Simulation summary

Measurements on SnSe (orthorhombic (GeS-type, Pnma)) find an ionisation energy of 4.92 eV ((100) face, XPS secondary cut-off). We ran PBE on a nanosheet of alpha-SnSe [Pnma] (2 layers) and found that its ionisation energy is 4.55 eV.